Computed values

zirconium titanium bromide (ZrTiBr2), 2D sheet, 2L, parallel, top-layer Br over bottom-layer Ti
functional: PBE+D3(BJ)
remark: doubtful
vacuum work function: 4.1 eV

Co2Zn2O2TeSe [P3m1], 1 + 1 superlattice
functional: DFT (PBEsol)
DOS spin polarization near E_F: -78.60 %
maximum local spin moment: 2.291 μ_B

tetragonal Cu-Pt compound CuPt [P4/nmm], (2,2) superlattice
functional: DFT (PBE)
calculated density: 15.52 g/cc
mean NN distance: 2.589 angstrom
lattice constant a: 2.767 angstrom
c-axis length: 7.227 angstrom
mean Pt–neighbor distance (12 nearest neighbors): 2.751 angstrom
mean Cu–neighbor distance (12 nearest neighbors): 2.648 angstrom
measured: CuPt (rhombohedral mineral, R-3m): density = 15.63 g/cm³ (calculated from X-ray cell)

GaInSSe, 2D sheet, bilayer, one layer rotated by 180°, Se directly above Ga
functional: HSE06@PBE
calculated minimum direct band gap: 1.979 eV

monoclinic magnesium cadmium mercury telluride (MgCdHg2Te4) [Pm], (1,1) superlattice
functional: SevenNet-0+D3(BJ) (machine-learned potential)
average volume per atom: 35 Å^3/atom

monoclinic strontium calcium nitride (SrCaN) [P2/m], (1,1) superlattice
functional: optB88-vdW
formation enthalpy: -0.8 eV atom⁻¹

MnCoPt2Pd2Ni2 [Pmmm], 2 + 2 superlattice
functional: DFT (PBE)
magnetization M: 1.0 μ_B/atom

Nb2CN [P-6m2], 3 + 3 superlattice
functional: DFT (PBE)
density of states N(E) averaged over approximately E_F ± 0.4 eV: 0.491 states/eV per atom

Zn2PBr, 2D sheet, parallel bilayer, Br-on-Br stacking
functional: PBE+D3(BJ)
remark: doubtful
ionisation energy: 4.3 eV

cubic In-Nb compound InNb3 [Pm-3n]
functional: PBE+SOC
calculated band gap E_g: 0.0 eV
measured: band gap = 0 eV (a metal, no gap)

tetragonal sodium indium selenide (NaInSe2) [I-42d]
functional: DFT (PBEsol)
formation enthalpy: -0.8 eV atom⁻¹

orthorhombic lead hafnium titanium nitride (Pb2HfTiN4) [Pmc21], (2,2) superlattice
functional: r2SCAN meta-GGA
orientationally averaged effective hole mass (harmonic average): 0.636 m0

BiSbSe3, 2D sheet, 2L, θ = 180°, Se atop Se
functional: PBE+D4
bilayer E_bind per unit area: 0.197 J/m2

cubic aluminium arsenide
functional: GFN1-xTB (tight binding)
Hill shear modulus: 27.43 GPa
E_VRH: 72.36 GPa
stiffness matrix element C11: 89.55 GPa
stiffness matrix element C12: 55.32 GPa
stiffness matrix element C44: 37.63 GPa
Poisson's ratio (Voigt–Reuss–Hill average): 0.319
measured: shear modulus = 44 GPa, Young's modulus = 116 GPa, C11 = 119.3 GPa (zinc blende, 300 K), C12 = 57.5 GPa (zincblende), C44 = 59.9 GPa (zinc blende, 77 K), Poisson's ratio = 0.27

GeC (germanium carbide), 2D sheet, two monolayers stacked with a 180° twist, carbon over hollow sites
functional: DFT (PBEsol)
CBM depth below vacuum: 3.6 eV

monoclinic Pt2Ru2GeSi3 [Pm]
functional: rSCAN
density of states N(E) averaged over approximately E_F ± 0.4 eV: 0.192 states/eV per atom

tetragonal Fe-Ni-Pt compound Fe6NiPt [P4/mmm], (2,2) superlattice
functional: DFT (PBEsol)
magnetization M: 2.1 μ_B/atom

platinum telluride (PtTe), 2D sheet, 2L, parallel, top-layer Te over bottom-layer Pt
functional: rev-vdW-DF2
lattice constant a: 3.960 angstrom
mean NN distance: 2.636 angstrom
geometric thickness (center to center of the outermost atoms): 11.28 angstrom
vertical separation of the two layer centers: 7.214 angstrom

HfZrGeSiS2 [Pmm2], 1 + 1 superlattice
functional: PET-OMat-S (machine-learned potential)
bulk elastic modulus: 125 GPa

hexagonal WS2 (tungsten(IV) sulfide) [P63/mmc]
functional: GFN1-xTB (tight binding)
remark: doubtful
m_e*: 0.87 m0

InScGaAlO6 [R3], 2 + 2 superlattice
functional: MACE-MPA-0 (machine-learned potential)
formation enthalpy: -2.6 eV atom⁻¹

monoclinic molybdenum tungsten oxide (MoWO6) [P21/m], (2,2) superlattice
functional: DFT (PBE)
mean W–neighbor distance (5 nearest neighbors): 1.875 angstrom
mean Mo–neighbor distance (5 nearest neighbors): 1.865 angstrom

Pd2AsPBr2 [P21]
functional: PET-OMAD-S (machine-learned potential)
remark: doubtful: it relaxed to a cell whose proportions differ from the given one's by over 8%
formation enthalpy: -0.2 eV atom⁻¹

SnSe2, sheet, two layers, turned 180°, Se over Se
functional: r2SCAN meta-GGA
ionisation energy: 6.3 eV

Al2AsBi [P-4m2]
functional: revPBE
calculated band gap E_g: 0.2 eV

rhombohedral NiCoCrTiSb2 [R3m], (1,1) superlattice
functional: DFT (PBEsol)
density of states N(E) averaged over approximately E_F ± 0.4 eV: 0.523 states/eV per atom
DOS spin polarization near E_F: 83.49 %
maximum local spin moment: 2.905 μ_B

NbSSe, sheet
functional: DFT (PBEsol)
density of states N(E) averaged over approximately E_F ± 0.2 eV: 0.896 states/eV per atom

SrTiO3 [P4mm]
functional: DFT (PBE)
remark: doubtful
orientationally averaged effective hole mass (harmonic average): 1.224 m0

WSTe, sheet, two layers, turned 180°, S over W
functional: optB86b-vdW
remark: doubtful
ionisation energy: 3.3 eV

InGaB2P2Sb2 [P3m1], 1 + 1 superlattice
functional: DFT-LDA
calculated density: 5.366 g/cc
mean NN distance: 2.161 angstrom
lattice constant a: 3.782 angstrom
c-axis length: 12.78 angstrom
mean Ga–neighbor distance (4 nearest neighbors): 2.409 angstrom
mean In–neighbor distance (4 nearest neighbors): 2.525 angstrom

orthorhombic platinum nickel germanide (PtNiGe2) [Pmc21]
functional: DFT (PBE)
average volume per atom: 15 Å^3/atom

orthorhombic titanium tungsten oxide (TiWO4) [Cmmm], (1,1) superlattice
functional: SevenNet-0 (machine-learned potential)
remark: doubtful: it relaxed to a cell whose proportions differ from the given one's by over 8%
Hill shear modulus: 39.30 GPa
E_VRH: 111.1 GPa
maximum zone-centre vibrational frequency of the computational cell: 669.7 cm-1
Poisson's ratio (Voigt–Reuss–Hill average): 0.413
polycrystalline longitudinal sound velocity: 6.136 km s⁻¹
polycrystalline transverse sound velocity: 2.357 km s⁻¹